ordered K0.25Rb0.75AgSe [I4mm], +5.4% shear strain between [001] and [110]
functional: r2SCAN+D3(BJ)+SOC
computed direct band gap: 0.858 eV

wolframite-type NiMoO4 [P2/c], +2% biaxial strain in the (010) plane, other dimensions held
functional: PBEsol
remark: not the ground state
largest atomic spin magnetic moment: 1.503 Bohr magnetons
elastic strain energy: 9.916 meV/atom
mean biaxial stress (tension positive): 7.395 GPa
expt.: unstrained NiMoO4 (C2/m): ordered moment = 1.62 μB (for Ni, 1.5 K, neutron powder diffraction)

LiBaSrO6I [R3]
functional: r2SCAN
remark: doubtful
formation energy from the elements: -2.0 eV atom⁻¹

Rb2PdF5 [P4/mmm], +2.4% biaxial strain in the (100) plane
functional: SevenNet-l3i5 (machine-learned potential)
cell volume per atom: 21 A^3/atom

ordered Mg0.4Zn0.6S0.2Se0.8 [R3m], +0.8% biaxial strain in the (10-10) plane
functional: PBE0
cell volume per atom: 24 A^3/atom

Nb3Al3Si2C4 [P-3m1]
functional: HSE06
bulk modulus K: 187 GPa

LiZrPtTl [F-43m]
functional: r2SCAN
cell volume per atom: 18 A^3/atom

Ba3CaFe2O9 [P-3m1]
functional: HSE06
remark: not the ground state
cell volume per atom: 13 A^3/atom

CdInPSe [R3m], -1.5% uniaxial strain along [0001]
functional: HSE06
computed direct band gap: 1.330 eV

LaScSi [I4/mmm]
functional: r2SCAN
cell volume per atom: 26 A^3/atom

CaAl4As4Se [R3m]
functional: r2SCAN
cell volume per atom: 25 A^3/atom

GeO2 [Ima2], -2% uniaxial strain along [100]
functional: r2SCAN+SOC
cell volume per atom: 19 A^3/atom
expt.: unstrained GeO2 (P42/mnm): volume = 9.23 Å³/atom (diffraction)

LaMg2Zn2 [I4/mmm], on the lattice of SrMg2Zn2
functional: r2SCAN
DOS within ~0.2 eV of EF: 0.803 states/eV per atom
unscreened plasma energy averaged over polarisation directions: 5.010 eV
in-plane Drude plasma frequency: 5.247 eV
Drude plasma energy ħω_p along the c axis: 4.499 eV
product of resistivity and electron mean free path, averaged over directions: 11.22 10⁻¹⁶ Ω m²
resistivity–mean free path product in the basal plane: 10.03 10⁻¹⁶ Ω m²

MgMoN2 [P6_3/mmc]
functional: HSE06
computed direct band gap: 2.366 eV

SrPbO2 [Pmc2_1]
functional: SCAN+rVV10
hole effective mass (harmonic mean over directions): 0.372 m_e

ordered Cd0.25Zn0.75Se0.5Te0.5 [Cm]
functional: Stillinger-Weber (force field)
cell volume per atom: 27 A^3/atom